Computed values

At the vdW-DF3-opt2 level, CrAl12 (space group No. 204) shows a volume of 16.3 Å³ per atom. At the r2SCAN+D3(BJ) level, AlSCl (space group R3m) (+0.8% uniaxial strain along [11-20]) shows a volume of 23.0 Å³ per atom. At the DFT-LDA level, CuAlO2 (space group I-42d) shows a volume of 10.5 Å³ per atom. In the lab, CuAlO2 (R-3m) shows a volume of 10.04 Å³/atom (diffraction). At the r2SCAN+SOC level, Y2CuZn4Ga3 (space group No. 115) ((100) plane strained biaxially by -2%) shows a volume of 17.1 Å³ per atom. According to DFT-LDA, CdMg3S4 (space group No. 25) has a volume of 22.3 Å³ per atom. According to EAM (force field), W2CoCuAl4 (space group No. 166) has a volume of 15.5 Å³ per atom. According to MACE-MPA-0 (machine-learned potential), BaCuTeO6 (space group No. 163) has a volume of 15.3 Å³ per atom. According to DFT (PBEsol), Ag2InSbSe4 (space group No. 119) ((001) plane strained biaxially by +1%) has a volume of 22.5 Å³ per atom.